Calculated properties

Q: What does DFT (PBEsol) give for simple cubic silicon (-2% isotropic strain within the (111) plane)?
A: The DOS near EF (about ±0.2 eV) is 0.408 states/eV per atom, the mean magnitude of the group velocity on the Fermi surface is 13.35 10⁵ m/s, the E(ε) − E(0) is 2.491 meV/atom and the avg. in-plane stress (+ = tension) is 0.391 GPa.

Q: What does DFT (PBE) give for Fe2IrNi3Pd2 (Pmm2) (remark: doubtful)?
A: The DOS near EF (about ±0.2 eV) is 0.881 states/eV per atom.

Task: estimate the WC result for rock-salt LaAs (Fm-3m) (+1% uniaxial strain along [111], other dimensions held) (remark: doubtful).
Answer: DOS near EF (about ±0.2 eV) 0.110 states/eV per atom

Q: What does WC give for CuF4Ni (Cmmm) (uniaxial strain ε = +3% along [100])?
A: The DOS near EF (about ±0.2 eV) is 0.918 states/eV per atom, the spin polarisation of the electronic states near the Fermi level is -42.27 % and the largest on-site spin moment is 1.677 μ_B.

Task: estimate the DFT (PBE) result for Fe2Co4InPb (R-3m) (remark: doubtful).
Answer: DOS near EF (about ±0.2 eV) 0.310 states/eV per atom and spin polarisation of the electronic states near the Fermi level 23.18 %

Task: estimate the LAK result for corundum-type manganese sesquioxide (R-3c).
Answer: DOS near EF (about ±0.2 eV) 0.430 states/eV per atom and largest on-site spin moment 3.766 μ_B
When Mn2O3 (Pbca) is measured, the ordered moment is 3.1 μB (for Mn, 2 K, neutron powder diffraction).

Task: estimate the AM05 result for alpha-molybdenum monoboride (-2.4% isotropic strain within the (001) plane) (remark: doubtful: the average over energy may be far from the value at the Fermi level itself, and can even change the other way).
Answer: DOS near EF (about ±0.2 eV) 0.318 states/eV per atom

Task: estimate the DFT (PBEsol) result for PdPtSi (P3m1) (+4.5% shear deformation between [1-100] and [0001]).
Answer: DOS near EF (about ±0.2 eV) 0.281 states/eV per atom

Task: estimate the DFT-LDA result for an isolated sheet of ReS4W (uniaxial ΔL/L0 = +2% along the in-plane direction orthogonal to a shortest lattice vector).
Answer: DOS near EF (about ±0.2 eV) 0.440 states/eV per atom, E(ε) − E(0) 2.715 meV/atom and uniaxial membrane stress (negative in compression) 1.883 N/m

Task: estimate the r2SCAN+D3(BJ) result for BiSe3 (P4/mmm) (remark: doubtful).
Answer: DOS near EF (about ±0.2 eV) 0.617 states/eV per atom and mean magnitude of the group velocity on the Fermi surface 9.241 10⁵ m/s

Q: What does optB88-vdW give for Bi (bismuth) (P4/nmm) (0.5 GPa)?
A: The DOS near EF (about ±0.2 eV) is 0.596 states/eV per atom.

Q: What does DFT (PBEsol) give for CoCu (P-6m2)?
A: The DOS near EF (about ±0.2 eV) is 1.038 states/eV per atom, the mean magnitude of the group velocity on the Fermi surface is 3.126 10⁵ m/s, the spin polarisation of the electronic states near the Fermi level is -66.32 % and the largest on-site spin moment is 1.592 μ_B.

Q: What does DFT (PBE) give for InK2Tl (F-43m) (uniaxial strain ε = -0.8% along [110])?
A: The DOS near EF (about ±0.2 eV) is 0.256 states/eV per atom, the mean magnitude of the group velocity on the Fermi surface is 5.442 10⁵ m/s, the E(ε) − E(0) is 0.121 meV/atom and the uniaxial stress (+ tensile, − compressive) is -0.091 GPa.

Q: What does DFT (PBE) give for hcp Zn (P63/mmc) (+1% uniaxial strain along [0001])?
A: The DOS near EF (about ±0.2 eV) is 0.184 states/eV per atom and the mean magnitude of the group velocity on the Fermi surface is 14.59 10⁵ m/s.

Task: estimate the DFT (r2SCAN) result for Bi2BrO4Pr (P4/mmm).
Answer: DOS near EF (about ±0.2 eV) 0.337 states/eV per atom, spin polarisation of the electronic states near the Fermi level 92.67 % and largest on-site spin moment 1.746 μ_B

Task: estimate the DFT (r2SCAN) result for MoP (molybdenum phosphide) (P-6m2).
Answer: DOS near EF (about ±0.2 eV) 0.380 states/eV per atom and mean magnitude of the group velocity on the Fermi surface 6.334 10⁵ m/s

Q: What does DFT (PBE) give for Co2GeNi2Si (P-6m2)?
A: The DOS near EF (about ±0.2 eV) is 0.703 states/eV per atom, the spin polarisation of the electronic states near the Fermi level is -17.79 % and the largest on-site spin moment is 0.349 μ_B.

Task: estimate the rev-vdW-DF2 result for ReSe6SnZr (P3m1).
Answer: DOS near EF (about ±0.2 eV) 0.367 states/eV per atom, spin polarisation of the electronic states near the Fermi level 41.50 % and largest on-site spin moment 0.824 μ_B

Q: What does rev-vdW-DF2 give for an isolated sheet of MoTe4Ti (εxx = +2%, other strain components zero, x ∥ shortest lattice vector)?
A: The DOS near EF (about ±0.2 eV) is 0.747 states/eV per atom.

Task: estimate the DFT (PBEsol) result for rock-salt boron phosphide.
Answer: DOS near EF (about ±0.2 eV) 0.370 states/eV per atom, mean magnitude of the group velocity on the Fermi surface 11.14 10⁵ m/s and energy difference ΔE with respect to the zincblende phase 983.5 meV/atom

Q: What does DFT (PBEsol) give for Fe2Ni3Pt3 (P4mm) (+1% isotropic strain within the (001) plane)?
A: The DOS near EF (about ±0.2 eV) is 0.948 states/eV per atom, the spin polarisation of the electronic states near the Fermi level is -53.54 %, the largest on-site spin moment is 3.039 μ_B, the E(ε) − E(0) is 2.005 meV/atom and the avg. in-plane stress (+ = tension) is 2.661 GPa.

Task: estimate the DFT (PBE) result for an isolated sheet of Se4TaZr (under an in-plane biaxial strain of +1.6%).
Answer: DOS near EF (about ±0.2 eV) 0.409 states/eV per atom

Task: estimate the DFT-LDA result for NTiZr (Cmmm) (+2% strain along the [010] axis, no transverse cell relaxation).
Answer: DOS near EF (about ±0.2 eV) 0.590 states/eV per atom

Task: estimate the DFT (PBE) result for Au2PTe3I2 (Pm) (+1% biaxial strain in the (001) plane).
Answer: DOS near EF (about ±0.2 eV) 0.343 states/eV per atom, E(ε) − E(0) 1.316 meV/atom and avg. in-plane stress (+ = tension) 0.701 GPa